[GGA-PBEsol] orthorhombic InGaAlSb3 (space group Imm2), +2% biaxial strain in the (100) plane: atomic volume = 32 Å^3/atom
[AM05] CaCu5-type YCo5: atomic volume = 13 Å^3/atom [experiment: volume 13.88 Å³/atom (diffraction)]
[rigid-ion Morse (force field)] BaSrTi2O6 (space group P4/mmm), -0.5% biaxial strain in the (110) plane: atomic volume = 12 Å^3/atom
[rSCAN] trigonal In2GaSb2As (space group P3m1): atomic volume = 31 Å^3/atom